{"compound": "NiPtF6", "space_group": "R-3, #148", "system": "biaxially strained by +1.5% in the (0001) plane", "method": "PET-OMat-S (machine-learned potential)", "strain energy E_s [meV atom⁻¹]": 0.743, "mean in-plane stress σ_∥ (positive = tensile) [GPa]": 0.595}
{"compound": "InGaAl2O6", "space_group": "R3", "system": "-1.5% uniaxial strain along [11-20]", "method": "optB88-vdW", "CBM effective mass [m_e]": 0.31}
{"compound": "Na3BN2", "space_group": "P21/c, #14", "system": "biaxially strained by -1.6% in the (100) plane", "method": "DFT-r2SCAN", "volume [Å^3/atom]": 13.3, "lab value": "unstrained Na3BN2 (P21/c): volume 13.87 Å³/atom (diffraction)"}
{"compound": "ScInO3", "space_group": "Cm, #8", "method": "mBJ", "calculated bandgap energy [eV]": 4.00}
{"compound": "rhombohedral MoS2", "system": "biaxially strained by +0.75% in the (0001) plane", "method": "DFT (LDA)", "remark": "without LO-TO splitting", "highest Γ-point phonon frequency [cm⁻¹]": 466, "lab value": "unstrained MoS2 (P63/mmc): highest zone-centre phonon 470 cm⁻¹ (300 K, infrared reflectivity)"}
{"compound": "B1 InN", "method": "SCAN", "volume [Å^3/atom]": 12.6, "lab value": "InN (P63mc): volume 15.39 Å³/atom (diffraction)"}
{"compound": "Zr2N", "space_group": "P42/mnm", "method": "DFT-PBEsol", "incompressibility [GPa]": 188}
{"compound": "W2Mo2S5Se3", "space_group": "P3m1, #156", "system": "biaxially strained by +2.4% in the (0001) plane", "method": "PET-MAD-S 1.6+D3(BJ) (machine-learned potential)", "strain energy E_s [meV atom⁻¹]": 17.55, "mean in-plane stress σ_∥ (positive = tensile) [GPa]": 5.873}